Simulation summary

1. Br1 K1 O3 (R3m): PET-OMat-S (machine-learned potential) cell volume per atom 18.9 Å³/atom; vs measured: volume 16.95 Å³/atom (diffraction)
2. ordered Hf0.5Zr0.5O2 (P-42_1m): DFT (LDA) calculated largest energy gap near the Fermi level 3.596 eV, calculated energy separation between the highest filled and lowest empty states 3.596 eV
3. ordered Zr0.5Ti0.5N (P4/mmm): DFT-PBE D(E) averaged from about 0.2 eV below to about 0.2 eV above EF 0.433 states/eV per atom, average electron speed at the Fermi level 7.034 10⁵ m/s
4. ordered ZrSn0.5Ge0.5O4 (I-42m): MACE-MPA-0+D3(BJ) (machine-learned potential) Hill-averaged shear modulus GH 73.52 GPa, modulus of elasticity (Hill average) 198.1 GPa, stiffness matrix element C11 383.8 GPa, stiffness matrix element C12 159.3 GPa, stiffness matrix element C13 133.1 GPa, stiffness matrix element C33 334.5 GPa
5. InGa3P3As (P3m1), neutral Ga-on-As antisite, 32-atom cell: DFT-PBE average outward displacement of the defect's nearest neighbors 0.016 Å, largest displacement of a host atom 0.067 Å
6. ordered Ge1.5Si1.5N4 (Cc), Sb substitutional on Ge (Sb_{Ge}) (site 2 of 3), 1 in 6: DFT-PBEsol (remark: doubtful: the moment doesn't fit the electron count, so bands are partly filled on this k-mesh) net spin magnetisation per cell 0.845 μB, maximum local spin moment 0.120 μB
7. ordered Ga0.2Al0.8P (R3m), (11-20)-oriented surface, 3.9 Å film: SCAN calculated energy band gap 2.50 eV
8. Al1 Ga5 N6 (P3m1), Cd substitutional on Ga (Cd_{Ga}) (site 5 of 5), 1 in 20: DFT-PBE substitution energy E_sub 3.75 eV
9. GeSi3C3Sn (Cm): PET-OMAD-S (machine-learned potential) formation energy per atom 0.27 eV/atom
10. monoclinic digallium trisulfide: HSE06@PBE calculated largest energy gap near the Fermi level 2.597 eV, calculated energy separation between the highest filled and lowest empty states 2.597 eV; vs measured: band gap 3.05 eV (monoclinic, single crystal, 300 K, thermoreflectance)
11. NbWMo, (010) film, about 9 Å thick (on the ordered crystal's own axes), with Co for the outermost Mo: revPBE magnetization M 0.16 Bohr magnetons per atom
12. Pt1 Sn2, (111) surface slab, about 11 Å thick: WC D(E) averaged from about 0.2 eV below to about 0.2 eV above EF 0.412 states/eV per atom
13. SrMg2 Laves phase, Zr substitutional on Sr (Zr_{Sr}), 8.33% Zr: DFT-PBE D(E) averaged from about 0.4 eV below to about 0.4 eV above EF 0.797 states/eV per atom
14. Al1 Ga1 In1 N3 (P2_1), (001)-oriented surface, 14.6 Å film: DFT-PBE (remark: doubtful: it includes the strain energy of another functional's geometry) surface formation energy 1.95 J/m²
15. AlBN2 (Cm), Cd substituting for Al, 12.5% Cd: hybrid DFT (HSE06) (remark: doubtful: a missing or small moment may come from starting with too little spin, or none) calculated largest energy gap near the Fermi level 3.665 eV, calculated energy separation between the highest filled and lowest empty states 0.000 eV, net spin magnetisation per cell 0.000 μB, maximum local spin moment 0.000 μB
16. Mg1 Mo1 O6 Pb1 Sr1 (I-4): DFT-PBE (remark: doubtful) harmonic mean of the directional hole effective masses 1.519 m0
17. niobium diarsenide (NbAs2) (C2/m), (100)-oriented surface, 12.2 Å film: DFT-PBEsol mean nearest-neighbour distance 2.611 Å, film thickness (nucleus to nucleus) 10.47 Å, minimum distance between any two atoms 2.535 Å
18. Hf1 O6 Sn1 Sr2 (I4/m): DFT-PBEsol (remark: doubtful: the cell and its end members may not have kept one structure) energy relative to the composition-weighted average of SrSnO3 and SrHfO3 in their I4/mcm forms -15.22 meV atom⁻¹
19. Li1 O1 Rb1 (P6_3/mmc), Pb substitutional on Li (Pb_{Li}), 1 in 8: DFT (LDA) (remark: doubtful: the moment doesn't fit the electron count, so bands are partly filled on this k-mesh) net spin magnetisation per cell 0.875 μB, maximum local spin moment 0.205 μB
20. Zn2SSe (P3m1), Ga substituting for Zn (next to 3 S and 1 Se), 1 in 18: PBE+D3(BJ) calculated largest energy gap near the Fermi level 1.100 eV, calculated energy separation between the highest filled and lowest empty states 0.000 eV
21. tantalum(V) oxide (Ta2O5) (Cmmm), (010)-oriented surface, 19.7 Å film: DFT-PBE ionization potential (IP) 5.61 eV
22. A-type Lu2O3 (P-3m1), (0001) surface, 5.8 Å film: PBE+D3(BJ) electron affinity 3.04 eV; vs measured: Lu2O3 (Ia-3): electron affinity 2 eV
23. Al4 Co1 Rh2 Ru1 (P4mm), (110)-oriented surface, 8.3 Å film: DFT-PBEsol mean nearest-neighbour distance 2.493 Å, film thickness (nucleus to nucleus) 6.389 Å, minimum distance between any two atoms 2.374 Å
24. 6R-TaS2 (R3m), sheet, 1 layer: PBE+D3(BJ) mean nearest-neighbour distance 2.471 Å, thickness between the outermost atoms 3.083 Å, unit cell dimension a 3.345 Å